Crystal, Space group, System, Theory, Remark, Result, measured
MgSnS2, -, "atomically thin sheet, uniaxially strained by +1% along a shortest lattice vector", HSE06@PBE, doubtful, E_vac − E_VBM 6.6 eV, -
PtNi3, Cmmm, strained +4.5% in shear between [010] and [100], DFT-PBE, -, DOS near E_F (about ±0.2 eV) 1.589 states/eV per atom; degree of spin polarisation around E_F -70.81 %; maximum atom-resolved spin moment 0.816 Bohr magnetons; strain energy 9.907 meV per atom; shearing stress (τ) 5.682 GPa, -
TiPtSe2Te2, P-3m1, 2 GPa, DFT-HSE06, -, maximum atom-resolved spin moment 0.257 Bohr magnetons, -
Bi2GaSbTe6, -, atomically thin sheet, HSE03, -, theoretical band-gap energy 0.6 eV, -
Na2TaNbO6, P4/mmm, -1% equibiaxial strain in (001), HSE06@PBE, -, theoretical band-gap energy 3.6 eV, -
Cd2HgZnS4, P3m1, +1.6% biaxial strain in the (0001) plane, Stillinger-Weber (force field), -, "strain energy 5.122 meV per atom; average in-plane normal stress (+ tensile, − compressive) 2.148 GPa", -
BaCaZr2O6, Amm2, same cell size and shape as BaSrZr2O6, DFT-PBEsol, doubtful, directionally averaged hole effective mass (harmonic mean) 1.828 m_e, -
TaNO, C2/m, uniaxial strain ∥ [001]: -0.8%, DFT-PBEsol, -, theoretical smallest direct gap 2.391 eV, "unstrained TaNO (C2/m): smallest direct gap = 2.59 eV (powder, optical)"